[Stillinger-Weber (force field)] trigonal CdZn3SeTe3 (space group P3m1), at 1.5 GPa (remark: without LO-TO splitting): highest Γ-point phonon frequency = 307 cm-1
[GFN1-xTB (tight binding)] cubic V2C (divanadium carbide) (space group Fd-3m) (remark: without LO-TO splitting): highest Γ-point phonon frequency = 502 cm-1
[SevenNet-l3i5 (machine-learned potential)] MnFePt6 (space group P4/mmm) (remark: without LO-TO splitting): highest Γ-point phonon frequency = 197 cm-1
[SevenNet-0 (machine-learned potential)] tetragonal intermetallic Ru2PtCuAl2 (space group P4mm) (remark: not the ground state; without LO-TO splitting): highest Γ-point phonon frequency = 358 cm-1
[GFN1-xTB (tight binding)] rhombohedral HfGeSi4N8 (space group R3m) (remark: without LO-TO splitting): highest Γ-point phonon frequency = 737 cm-1
[DFT-PBE] rhombohedral Al2AsP (space group R-3m) (remark: without LO-TO splitting): highest Γ-point phonon frequency = 317 cm-1
[Stillinger-Weber (force field)] trigonal CdHgZn2Se4 (cadmium mercury zinc selenide) (space group P3m1) (remark: without LO-TO splitting): highest Γ-point phonon frequency = 321 cm-1
[MACE-MPA-0 (machine-learned potential)] tetragonal ZnCdO2 (zinc cadmium oxide) (space group P4/mmm), +3.6% biaxial strain in the (100) plane, other dimensions held (remark: without LO-TO splitting): highest Γ-point phonon frequency = 384 cm-1
[DFT-PBEsol] orthorhombic InPbI3 (indium lead iodide) (space group Cmcm) (remark: without LO-TO splitting): highest Γ-point phonon frequency = 106 cm-1
[MACE-MPA-0 (machine-learned potential)] rhombohedral Zn2STe (space group R3m), +2.25% uniaxial strain along [0001], other dimensions held (remark: without LO-TO splitting): highest Γ-point phonon frequency = 243 cm-1
[GFN1-xTB (tight binding)] rhombohedral AlGa3P3N (space group R3m) (remark: without LO-TO splitting): highest Γ-point phonon frequency = 384 cm-1
[DFT-PBE] ZnSnO3 (space group P2/c), -1% biaxial strain in the (001) plane (remark: without LO-TO splitting): highest Γ-point phonon frequency = 664 cm-1
[rVV10] trigonal VS2 (vanadium disulfide) (space group P-3m1), +3.6% biaxial strain in the (0001) plane (remark: without LO-TO splitting): highest Γ-point phonon frequency = 373 cm-1 [measured: unstrained VS2 (P-3m1): highest zone-centre phonon = 390 cm⁻¹ (powder, 5 K, far-infrared absorption in a CsI pellet)]
[MACE-MPA-0 (machine-learned potential)] tetragonal CrTi5ZrN7 (chromium titanium zirconium nitride) (space group I4mm) (remark: without LO-TO splitting): highest Γ-point phonon frequency = 559 cm-1
[DFT-r2SCAN] orthorhombic NiSi (nickel monosilicide) (space group Pmmn), +2.4% uniaxial strain along [010], other dimensions held (remark: without LO-TO splitting): highest Γ-point phonon frequency = 413 cm-1 [measured: NiSi (Pnma): highest zone-centre phonon = 398 cm⁻¹ (film, Raman scattering at room temperature)]
[DFT-r2SCAN] CsCl-type AgZn (remark: without LO-TO splitting): highest Γ-point phonon frequency = 157 cm-1
[DFT-PBE] Hg3Bi (space group Fm-3m) (remark: without LO-TO splitting): highest Γ-point phonon frequency = 50 cm-1
[DFT-PBE] cubic ZnO (zinc oxide) (space group F-43m) (remark: without LO-TO splitting): highest Γ-point phonon frequency = 357 cm-1 [measured: ZnO (P63mc): highest zone-centre phonon = 551.7 cm⁻¹ (single crystal, 10 K, inelastic neutron scattering)]
[GFN1-xTB (tight binding)] trigonal Al6P2NAs3 (space group P31m) (remark: without LO-TO splitting): highest Γ-point phonon frequency = 459 cm-1
[SevenNet-0 (machine-learned potential)] orthorhombic SrTi2HfO6 (strontium titanium hafnium oxide) (space group Imm2) (remark: without LO-TO splitting): highest Γ-point phonon frequency = 575 cm-1
[MACE-MPA-0 (machine-learned potential)] monoclinic LuYTa2O8 (lutetium yttrium tantalum oxide) (space group P2) (remark: without LO-TO splitting): highest Γ-point phonon frequency = 783 cm-1
[DFT-PBEsol] rhombohedral ZnGeN2 (zinc germanium nitride) (space group R3m), at 12 GPa (remark: without LO-TO splitting): highest Γ-point phonon frequency = 835 cm-1 [measured: ZnGeN2 (Pna21) at ambient pressure: highest zone-centre phonon = 785.9 cm⁻¹ (single crystal, polarized micro-Raman)]
[optB88-vdW] PdPtSe2S2, two-dimensional structure (remark: without LO-TO splitting): highest Γ-point phonon frequency = 400 cm-1
[rigid-ion Morse (force field)] trigonal Mg2ZnO3 (magnesium zinc oxide) (space group P-3m1), -2% biaxial strain in the (0001) plane (remark: without LO-TO splitting): highest Γ-point phonon frequency = 737 cm-1
[DFT-PBE] cubic TlO4I (space group F-43m) (remark: without LO-TO splitting): highest Γ-point phonon frequency = 801 cm-1
[optB88-vdW] cubic CdGa2S4 (cadmium thiogallate) (space group Fd-3m) (remark: without LO-TO splitting): highest Γ-point phonon frequency = 380 cm-1 [measured: CdGa2S4 (I-4): highest zone-centre phonon = 367 cm⁻¹ (infrared reflectivity)]
[GFN1-xTB (tight binding)] hexagonal BAs (boron arsenide) (space group P63/mmc) (remark: without LO-TO splitting): highest Γ-point phonon frequency = 851 cm-1 [measured: BAs (zinc blende, F-43m): highest zone-centre phonon = 697.7 cm⁻¹ (single crystal, Raman spectroscopy)]
[MACE-MPA-0 (machine-learned potential)] Ca2OsO4 (space group Cmce) (remark: without LO-TO splitting): highest Γ-point phonon frequency = 711 cm-1
[PET-OMat-S (machine-learned potential)] tetragonal intermetallic AgCu2AuSn2 (space group I4mm) (remark: without LO-TO splitting): highest Γ-point phonon frequency = 167 cm-1
[DFT-PBEsol] Cd2AsCl (space group P3m1) (remark: without LO-TO splitting): highest Γ-point phonon frequency = 210 cm-1
[EAM (force field)] TiPt2Pd (space group P4mm) (remark: without LO-TO splitting): highest Γ-point phonon frequency = 242 cm-1
[MACE-MPA-0 (machine-learned potential)] orthorhombic intermetallic Mg2CdPb (space group Pmm2) (remark: without LO-TO splitting): highest Γ-point phonon frequency = 181 cm-1